Simulation summary

formula	space group	case	functional	result	experiment
intermetallic Hf₂Mn₃Ga	R3̄m, #166	-	r2SCAN-L	enthalpy of formation -0.28 eV per atom	-
sulfur (S)	R3̄m, #166	at 1.5 GPa	LDA	atomic volume 18.6 Å³/atom	S (Fddd) at ambient pressure: volume = 25.76 Å³/atom (298 K, diffraction)
chromium nickel fluoride (CrNiF₆)	R3̄, #148	-3% (0001) biaxial strain, out-of-plane dimension fixed	LDA+U	magnetization M 0.00 μB/atom	-
TiRuAs	P-62m	-	PET-OMat-S (machine-learned potential)	atomic volume 15.2 Å³/atom	-